DFT results

We ran PBE on GeLaRu₃Si [No. 188] and found that its near-Fermi-level density of states (DOS, window half-width ≈ 0.4 eV) is 0.807 states/eV per atom.
When CNZr₂ [No. 166] ((0001) in-plane biaxial strain of +0.5%) is calculated with SevenNet-0 (machine-learned potential), the E_strain is 0.786 meV atom⁻¹ and the average in-plane stress (σxx + σyy)/2 (tensile > 0) is 1.965 GPa.
We ran HSE06@PBE on orthorhombic GeN₂Zn ((001) in-plane biaxial strain of +2%) and found that its calculated minimum direct band gap is 2.781 eV. When unstrained GeN2Zn (Pna21) is measured, the band gap is 3.2 eV.
When Hf₂O₆PbSr [No. 123] is calculated with SevenNet-0 (machine-learned potential), the mean atomic volume is 14.3 Å3/atom.
We ran GFN1-xTB (tight binding) on Si2GeSn [P3m1] (-2.25% uniaxial strain along [1-100], other dimensions held) and found that its minimum optical phonon frequency ω_min at the Γ point (imaginary modes negative) is 44.47 cm^-1.
When AlGa₅P₆ [No. 156] (-0.5% uniaxial strain parallel to [11̄00]) is calculated with GLLB-SC (remark: doubtful), the electron effective mass is 0.37 mₑ.
When Si₂Tc₂Th [No. 139] ((001) in-plane biaxial strain of -0.8%) is calculated with SevenNet-l3i5 (machine-learned potential), the minimum optical phonon frequency ω_min at the Γ point (imaginary modes negative) is 57.92 cm^-1.
We ran PBEsol on a two-dimensional crystal of Bi₂GeTe₄ and found that its unit-cell parameter a is 4.288 Å, its average nearest-neighbor distance is 3.005 Å and its height difference Δz between the highest and lowest atoms is 10.95 Å.
We ran vdW-DF on NaAuTe [P63/mmc] (-1% uniaxial strain along [0001]) and found that its mean atomic volume is 28.0 Å3/atom. When unstrained NaAuTe (P63/mmc) is measured, the volume is 25.54 Å³/atom (diffraction).
When NbO2 [P42/mnm] (on the lattice of VO2) is calculated with PBE, the near-Fermi-level density of states (DOS, window half-width ≈ 0.2 eV) is 0.508 states/eV per atom.
We ran r2SCAN on tetragonal BaTiO3 [P4mm] (-0.5% uniaxial strain along [100]) and found that its calculated Eg is 2.23 eV. Experiment gives unstrained BaTiO3 (tetragonal, P4mm) a band gap of 3.3 eV.
We ran MACE-MPA-0 (machine-learned potential) on Bi₂NiRu [No. 164] ((0001) in-plane biaxial strain of +0.8%) and found that its E_strain is 0.968 meV atom⁻¹ and its average in-plane stress (σxx + σyy)/2 (tensile > 0) is 0.956 GPa.
When C₂W₃Zr [No. 194] is calculated with SevenNet-0 (machine-learned potential), the mean atomic volume is 13.9 Å3/atom.
We ran PBEsol on ordered NaCl₀.₈Br₀.₂ [No. 166] (-2.25% equibiaxial strain in (0001), other strain components zero) and found that its minimum optical phonon frequency ω_min at the Γ point (imaginary modes negative) is 54.00 cm^-1, its ⟨ε∞⟩ is 2.696, its long-wavelength refractive index n∞ averaged over polarisation directions is 1.642 and its linear birefringence (e-ray index minus o-ray index) is -0.005.
We ran PBE on Ca₃Mn₂O₇ [No. 63] (remark: doubtful) and found that its electron effective mass is 1.05 mₑ.
We ran PBEsol on NiCuAl3 [P3m1] (at 5 GPa) and found that its unit-cell parameter a is 4.012 Å, its unit-cell parameter c is 4.832 Å, its volumetric mass density is 5.010 g/cm3, its average nearest-neighbor distance is 2.398 Å, its smallest first-neighbour distance of nickel is 2.378 Å and its largest Ni–ligand distance in the first coordination shell is 2.712 Å.
We ran PBEsol on SnGeSi6O16 [C2] (+2% biaxial strain in the (010) plane) and found that its E_strain is 1.016 meV atom⁻¹ and its average in-plane stress (σxx + σyy)/2 (tensile > 0) is 0.726 GPa.
We ran MACE-MPA-0 (machine-learned potential) on AlNbRuTi [No. 216] (2.5 GPa) and found that its mean atomic volume is 15.8 Å3/atom.
When Cr₄Mn₃O₁₂Y [No. 204] is calculated with r2SCAN, the magnetization M is 1.20 Bohr magnetons per atom.
When O3-NaO₂Sc ((0001) in-plane biaxial strain of +1.5%) is calculated with PBEsol, the unit-cell parameter a is 3.198 Å, the unit-cell parameter c is 16.11 Å, the volumetric mass density is 3.489 g/cm3, the average nearest-neighbor distance is 2.217 Å, the smallest first-neighbour distance of oxygen is 2.142 Å and the largest O–ligand distance in the first coordination shell is 2.142 Å. In the lab, unstrained NaO2Sc (R-3m) shows a = 3.166, c = 16.27 Å (diffraction).
When a two-dimensional crystal of GeTe is calculated with PBEsol, the valence band maximum below the vacuum level is 4.06 eV.
We ran PBEsol on KO₆Ti₂Y [No. 38] (fixed KYHf₂O₆ cell) and found that its hole effective mass (harmonic mean over directions) is 1.587 mₑ.
We ran PBE on Al₂GeV [No. 123] and found that its ΔHf is -0.01 eV atom⁻¹.
When CdLu₄Pt [No. 216] is calculated with PBEsol, the ΔHf is -0.59 eV atom⁻¹.